Calculated properties

TaPd6Cu5(010) slab in Cmmm, No. 65, 5.9 Å thick by r2SCAN => average DOS within approximately ±0.2 eV of the Fermi level 0.317 states/eV per atom
Cd3SSe2 in Cc, No. 9 by Stillinger-Weber (force field) => volume per atom 26.7 Å³ per atom
In3Sn in Pm-3m, No. 221 by HSE06 => calculated band-gap energy 0.00 eV [experiment: In3Sn (I4/mmm): band gap = 0 eV (a metal, no gap)]
CaOBr, Te_Br defect in a sheet, 1 out of 8 by PBEsol (remark: doubtful: the cell isn't fully relaxed) => substitution energy E_sub 3.14 eV
RbKAuSb in Ama2, No. 40, neutral K_Au defect, 32-site supercell by LDA => calculated maximum gap around the Fermi energy 0.518 eV, calculated gap between the highest occupied and lowest unoccupied levels 0.518 eV
titanium monosulphide in P-6m2, No. 187, Sc_Ti defect, 1 out of 18 by PBEsol => average DOS within approximately ±0.4 eV of the Fermi level 0.432 states/eV per atom
InAl3P2As2 in R3m, (11-20) surface, 4.0 Å film by PBEsol => γ_surf 0.66 J m-2
ZnInPS(11-20) slab in R3m, No. 160, 8.0 Å thick by HISS (remark: doubtful: it includes the strain energy of another functional's geometry) => γ_surf 0.58 J m-2
Sr2Ti2AsSbOF2(100) slab in I4mm, No. 107, 4.0 Å thick by HISS+SOC (remark: doubtful: this k-mesh is coarse for a metal) => valence band maximum below the vacuum level 3.71 eV
CaAg in Pm-3m, No. 221 by PBEsol => average DOS within approximately ±0.4 eV of the Fermi level 0.667 states/eV per atom
pyrite-type GeN2 in Pa-3, S substituting for N, 1 in 16 by r²SCAN+D3(BJ) (remark: doubtful: it includes the strain energy of another functional's geometry) => substitution energy E_sub 4.29 eV
LaYAu8Ag4 in P4/mmm, No. 123 by r²SCAN-L (remark: doubtful: it includes the strain energy of another functional's geometry) => formation energy from the elements -0.41 eV atom⁻¹
BaMoO3 in P63/mmc, No. 194 by r2SCAN => lattice constant a 5.850 Å, unit-cell parameter c 9.311 Å
CaY2O2(101) slab in I4/mmm, No. 139, 11.3 Å thick by HSE06 (remark: doubtful) => average DOS within approximately ±0.2 eV of the Fermi level 0.542 states/eV per atom
ordered Hg0.5Zn0.5Se in Pmn21, No. 31, neutral Se_i defect, 32-site supercell by HSE06 => calculated maximum gap around the Fermi energy 0.811 eV, calculated gap between the highest occupied and lowest unoccupied levels 0.811 eV
GdOCl in P4/nmm, (100) surface, 3.9 Å film by r2SCAN => γ_surf 0.49 J m-2
Au2Cu3InSn6 in Cm, neutral Au-on-Cu antisite (next to 1 Cu, 1 In and 6 Sn), 36-atom cell, from the pure elements by PET-MAD-S 1.6 (machine-learned potential) => formation energy E_f -0.32 eV
Nb2RhAu2 in Immm, neutral Nb-on-Rh antisite, 35-atom cell, from the pure elements by HSE06 (remark: doubtful: it includes the strain energy of another functional's geometry) => formation energy E_f 2.11 eV
RbHgF2Br in P21/m by PBEsol => Voigt–Reuss–Hill shear modulus 5.16 GPa, VRH Young's modulus 13.13 GPa, Poisson's ratio (Hill) 0.272, polycrystalline longitudinal sound velocity 1.779 km s⁻¹, polycrystalline shear wave velocity 0.996 km s⁻¹
Ti2TaW2N5 in P3m1, No. 156, neutral V_Ta defect, 40-atom supercell, referenced to the pure elements by r2SCAN => formation energy E_f 2.31 eV
ordered HfS0.5Se1.5 in P2/m, No. 10, P_S defect, 1 out of 4 by rVV10 => calculated maximum gap around the Fermi energy 0.363 eV, calculated gap between the highest occupied and lowest unoccupied levels 0.000 eV [experiment: undoped HfS0.5Se1.5 (alloy, P-3m1): band gap = 1.35 eV (300 K, optical absorption edge)]
HfAu2In in Fm-3m, Cd substituting for In, 1 in 8 by optB88-vdW => average DOS within approximately ±0.4 eV of the Fermi level 0.306 states/eV per atom
ordered Ge0.6875Si0.3125 in P3m1, No. 156, neutral V_Ge defect (site 2 of 11), in the silicon-rich limit, using a cell of 48 atoms by r2SCAN => formation energy E_f 2.89 eV
Fe4Ni(10-11) slab in R-3m, No. 166, 8.4 Å thick by BEEF-vdW => work function φ 4.52 eV
InAuNiSn in C2/m, (010) surface, 8.3 Å film by r2SCAN => mean distance to the closest neighbouring atom 2.567 Å, film thickness (nucleus to nucleus) 6.235 Å, minimum distance between any two atoms 2.511 Å
SrCaTi2O6 in I-42m by GW (G₀W₀@r²SCAN) => calculated band-gap energy 3.77 eV
Zr4GaSi in I422, No. 97, neutral V_Si defect, 24-site supercell by r2SCAN => average DOS within approximately ±0.4 eV of the Fermi level 0.798 states/eV per atom
Nb5W4 in I4/mmm, No. 139, Zr_Nb defect (8-fold site), 1 out of 15 by MS0 => average DOS within approximately ±0.4 eV of the Fermi level 0.834 states/eV per atom
Al6PAs5 in C222, No. 21, Sn_As defect (site 1 of 3), 1 out of 10 by optB86b-vdW (remark: doubtful) => net spin magnetisation per cell 0.002 Bohr magnetons, maximum local spin moment 0.000 Bohr magnetons
ScAgF4(010) slab in P21/c, No. 14, 5.2 Å thick by LDA => valence band maximum below the vacuum level 7.08 eV
NbW3Co3NiGe4 in Pm by HSE06 => average DOS within approximately ±0.4 eV of the Fermi level 0.360 states/eV per atom, enthalpy of mixing ΔH_mix from the Pm end members NbW3Ni4Ge4 and NbW3Co4Ge4 6.868 meV per atom
Ba2AuN2 in P-1, No. 2 by PBEsol => average DOS within approximately ±0.4 eV of the Fermi level 0.514 states/eV per atom